When a two-dimensional crystal of Ga2STe2 is calculated with PBE, the theoretical bandgap is 0.0 eV. When TiMoSTe3 (space group P3m1) (-1.5% uniaxial strain along [0001]) is calculated with PBE+D2, the theoretical bandgap is 0.0 eV. We ran PBE+D3(BJ) on Sn3MgO4 (space group Amm2) (-0.8% biaxial strain in the (001) plane) and found that its theoretical bandgap is 0.8 eV. We ran PBEsol on AlTaO4 (space group P-4m2) and found that its theoretical bandgap is 3.0 eV. We ran WC on ZrVN2 (space group R-3m) (on the lattice of ZrTiN2) and found that its theoretical bandgap is 0.0 eV. We ran HSE06 on ordered Ge0.9Si0.1 (space group I-4m2) and found that its theoretical bandgap is 0.9 eV. We ran WC on Au5Sb (space group R32) and found that its theoretical bandgap is 0.0 eV. We ran HSE06@PBE on ordered Mg0.5Hg0.5Te (space group R3m) and found that its theoretical bandgap is 1.0 eV. When CuNi4GaSe8 (space group F-43m) is calculated with PBE, the theoretical bandgap is 0.0 eV. We ran GW (G0W0 from PBE) on Mg2SSe (space group P3m1) and found that its theoretical bandgap is 4.5 eV. We ran r²SCAN on ordered Zr0.5Hf0.5O2 (space group P4/mmm) (on the lattice of ZrTiO4) and found that its theoretical bandgap is 4.0 eV. We ran HSE03 on ordered Ge0.25Sn0.75O (space group Cm) and found that its theoretical bandgap is 2.0 eV. We ran r²SCAN on cubic perovskite RbMgF3 (space group Pm-3m) and found that its theoretical bandgap is 8.3 eV. We ran HSE06 on AgGaS2 (space group P-6m2) and found that its theoretical bandgap is 0.0 eV. Experiment gives AgGaS2 (phase not stated) a band gap of 2.7 eV (direct). When Ga5AsSb4 (space group Imm2) is calculated with r²SCAN+rVV10 (remark: doubtful: so small a gap may close between the k-points), the theoretical bandgap is 0.0 eV. When GaAs0.2Sb0.8 (alloy, F-43m) is measured, the band gap is 0.68 eV (polycrystal, 300 K, optical). When orthorhombic CaTiO3 (space group Pnma) (-1% uniaxial strain along [001]) is calculated with r²SCAN0, the theoretical bandgap is 5.0 eV. Experiment gives unstrained CaTiO3 (Pnma) a band gap of 3.6 eV (approximate). We ran PBE+rVV10L on cubic PbZrO3 (space group Pm-3m) and found that its theoretical bandgap is 2.3 eV. We ran PBEsol on D019 V3Sn and found that its theoretical bandgap is 0.0 eV. In the lab, V3Sn (A15, Pm-3n) shows a band gap of 0 eV (a metal, no gap). We ran LDA on ordered Cd0.5Zn0.5Te (space group R3m) (on the lattice of MnZnTe2) and found that its theoretical bandgap is 0.9 eV. When InAl5N6 (space group Cm) (+1.2% biaxial strain in the (100) plane) is calculated with r²SCAN, the theoretical bandgap is 3.2 eV. We ran PBEsol on ordered Mg0.5Zn0.5Se (space group P3m1) (+0.8% biaxial strain in the (0001) plane) and found that its theoretical bandgap is 1.5 eV. We ran HSEsol on AlSc2N3 (space group P-3m1) and found that its theoretical bandgap is 1.4 eV. We ran HSE06@PBE on ordered W0.5Mo0.5SSe (space group P-6m2) (+1% biaxial strain in the (0001) plane, other dimensions held) and found that its theoretical bandgap is 1.2 eV. Measurements on W0.5Mo0.5SSe (alloy, P63/mmc) find an optical gap of 1.74 eV (nanostructure, UV-Vis absorbance). We ran RPBE on ordered Ta0.25Nb0.75P (space group C2) (+1.5% biaxial strain in the (010) plane) and found that its theoretical bandgap is 0.0 eV. When KO3Cl (space group Pnma) (+4.5% shear strain between [001] and [100]) is calculated with HSE06@PBE (remark: doubtful: the step to a band edge, which was taken from another method's bands, may not hold here), the theoretical bandgap is 7.4 eV. Experiment gives unstrained KO3Cl (P21/m) a band gap of 8.0 eV (reflection and photoemission yield spectra). We ran PBE0 on Mg2TiSiO6 (space group R3) (+2% uniaxial strain along [0001]) and found that its theoretical bandgap is 5.9 eV. We ran HSE06 on SnO (space group Pmn21) and found that its theoretical bandgap is 2.1 eV. Experiment gives SnO (P4/nmm) a band gap of 0.7 eV (indirect, optical absorption). When Sc2Mg (space group P63/mmc) (on the lattice of Sc2Al) is calculated with LDA, the theoretical bandgap is 0.0 eV. We ran PBEsol on CrNbS2O10 (space group P4) (+2% uniaxial strain along [100]) and found that its theoretical bandgap is 0.0 eV. When Ba3Ti2SnO9 (space group Cm) is calculated with PBE, the theoretical bandgap is 2.5 eV. When SnSiGe2 (space group Cm) (+2% biaxial strain in the (001) plane, other dimensions held) is calculated with PBE0, the theoretical bandgap is 1.2 eV. We ran r²SCAN on HgGaSe2Br (space group P2/m) (on the lattice of CdGaSe2Br) and found that its theoretical bandgap is 0.0 eV.